First-principles data

According to DFT-HSE06, a sheet of Mg4CaZnCl12 has a calculated bandgap of 6.50 eV.
When bulk KBiS2 (R-3m) is measured, the band gap is 1.55 eV (powder, diffuse reflectance). At the LAK level, β-KBiS2 (11-20) (6.1 Å film) shows a calculated bandgap of 1.02 eV.